r2SCAN predicts that TaNbSn4 (I422) (+1.5% biaxial strain in the (110) plane) has a strain perpendicular to the (110) plane of -0.843 %.

evGW0@r2SCAN predicts that C16H48Ge4In2P2 (P-1) has a calculated energy gap of 6.10 eV.

PBEsol gives ZnSe (R3m) (+1.5% biaxial strain in the (0001) plane) a hole effective mass mh* harmonically averaged over directions of 0.224 m_e, an energy relative to the unstrained structure of 3.775 meV per atom and an average in-plane stress (tensile positive) of 1.900 GPa. In the lab, unstrained ZnSe (zincblende, F-43m) shows a hole mass of 0.6 m_e.

PBEsol predicts that Sr2CaIrSe6 (P21/c) has a min. optical phonon freq. at Γ (imag. as negative) of -78.61 1/cm.

r2SCAN predicts that Sr2ZrIrO6 (C2/m) (external pressure of 4 GPa) has a DOS within ~0.2 eV of EF of 0.336 states/eV per atom, a spin polarization near EF of -90.52 % and a maximum local spin moment of 0.521 μ_B.

MACE-MPA-0 (machine-learned potential) gives Ni2CoCuSn4 (P-3m1) a Voigt–Reuss–Hill shear modulus of 39.44 GPa, a polycrystalline Young's modulus (Hill) of 104.7 GPa, an elastic tensor component C11 of 142.1 GPa, an elastic tensor component C12 of 90.41 GPa, an elastic tensor component C13 of 72.68 GPa and an elastic tensor component C33 of 153.4 GPa.

HSE06 gives B20 cobalt monosilicide a Voigt–Reuss–Hill shear modulus of 134.8 GPa, a polycrystalline Young's modulus (Hill) of 343.3 GPa, an elastic tensor component C11 of 425.1 GPa, an elastic tensor component C12 of 166.9 GPa, an elastic tensor component C44 of 138.7 GPa and a VRH Poisson's ratio of 0.274. Measurements on it find a C11 of 345.3 GPa (single crystal, 300 K), a C12 of 131.3 GPa (single crystal, 300 K) and a C44 of 115.9 GPa (single crystal, 300 K).

mBJ gives famatinite-type In0.75Ga0.25As (under uniaxial strain of +3% in the [001] direction) a calculated minimum direct band gap of 0.585 eV. When unstrained In0.75Ga0.25As (alloy, F-43m) is measured, the band gap is 0.57 eV (12 K, band-to-band photoluminescence peak).

optB86b-vdW predicts that dimagnesium carbide (Mg2C) (Fm-3m) has a bulk modulus of 95 GPa. In experiments on it, the bulk modulus is 87 GPa (cubic).

PET-OMAD-S (machine-learned potential) gives Hf3PbO (Cmcm) (under biaxial strain of -3% in the (010) plane) a V/N of 17.3 Å³ per atom.

PBEsol+DMFT predicts that NiSbSe4 (C2/m) (external pressure of 0.5 GPa) has a largest persistent d-electron local moment in the paramagnet of 0.205 μ_B, a max. instantaneous d moment of 1.105 μ_B and a quasiparticle mass renormalization of 1.178.

WC gives zinc hexafluorotitanate (ZnTiF6) (Fm-3m) (external pressure of 8 GPa) a calculated energy gap of 4.36 eV.

r2SCAN+D3(BJ) gives C6H10Cl4N4Pd (P-1) a formation energy of -0.28 eV/atom.

PBEsol predicts that NaAgO2 (Pmmm) (remark: doubtful: the gap is so narrow that the bands may be inverted) has a conduction-band effective mass of 0.56 m_e.

SevenNet-l3i5 (machine-learned potential) gives ordered In0.5Al0.5P0.5As0.5 (P3m1) a formation energy of -0.38 eV/atom.

r2SCAN+D3(BJ) gives C5H5Br5 (P21/c) (at 8 GPa) a lattice constant a of 9.656 angstrom, a length of lattice vector b of 7.676 angstrom, a c lattice constant of 10.29 angstrom, a D_calc of 4.110 g/cm3, an average nearest-neighbor distance of 1.367 angstrom and a smallest first-neighbour distance of carbon of 1.080 angstrom. Measurements on C5H5Br5 (P21/c) find a = 10.635, b = 8.46, c = 11.203 Å (single crystal, 150 K, single-crystal X-ray diffraction, on the paper's own axes).

rev-vdW-DF2 gives ordered ZrSSe0.5Te0.5 (Cm) a DOS within ~0.2 eV of EF of 0.143 states/eV per atom.

r2SCAN predicts that W4Fe (I4/m) has a D_calc of 17.26 g/cm3, an average nearest-neighbor distance of 2.688 angstrom, a lattice constant a of 6.952 angstrom, a c lattice constant of 3.151 angstrom and a mean distance between the tungsten site and the 14 closest atoms of 2.886 angstrom.

rev-vdW-DF2 predicts that ordered In0.5Al0.5Sb (P63mc) (lattice parameters set to GaAlSb2 values) has a calculated energy gap of 0.00 eV.

PBEsol predicts that ZrRuCo4 (F-43m) (-2% biaxial strain in the (001) plane) has a calculated energy gap of 0.00 eV.

PBEsol gives Mn5Cu (Cmmm) a formation energy of 0.09 eV/atom.

HSE06 predicts that cubic BaNbO3 has a DOS within ~0.2 eV of EF of 0.175 states/eV per atom.

PBEsol predicts that Ge2ZrSnO6 (Pm) has a conduction-band effective mass of 0.72 m_e.

PBEsol predicts that CrHfF6 (I4/mmm) (at 6 GPa) has a lattice constant a of 5.537 angstrom, a c lattice constant of 8.249 angstrom, a D_calc of 4.523 g/cm3, an average nearest-neighbor distance of 1.945 angstrom, a smallest first-neighbour distance of chromium of 1.942 angstrom and a longest Cr–neighbour distance in the first coordination sphere of 1.942 angstrom.